formula; symmetry; method; bulk modulus [GPa]; observed
caledonite Pb5Cu2(CO3)(SO4)3(OH)6; -; r2SCAN; 39; -
Ir1 Li1; #187; r2SCAN; 157; -
Ag2 Be1 Sn1 Te4; #82; r2SCAN+rVV10; 49; -
As1 Te3 Y4; #65; r2SCAN; 66; -
Bi1 S1 Sb1 Te2; #160; r2SCAN+rVV10; 31; -
Ir7 Nb5; #25; r2SCAN; 281; -
Pd2ZrIn; Fm-3m; PBEsol; 158; -
La1 Lu1 Te6; #38; r2SCAN+rVV10; 45; -
Ag3 P6 Si3 Sn2; #217; r2SCAN+rVV10; 80; -
N5 Sc4 Ti1; #139; r2SCAN+rVV10; 230; -
As1 Cu1 Si1 Zr1; #129; r2SCAN+rVV10; 137; -
Cd1 O3 Zn2; #36; r2SCAN; 135; -
Mo5 Nb3; #123; r2SCAN; 237; -
ScGaO3; Pnma; r2SCAN; 209; -
Pt1 Ru3; #187; r2SCAN; 315; -
AlB2-type CrB2; -; PBEsol; 276; bulk modulus 228 GPa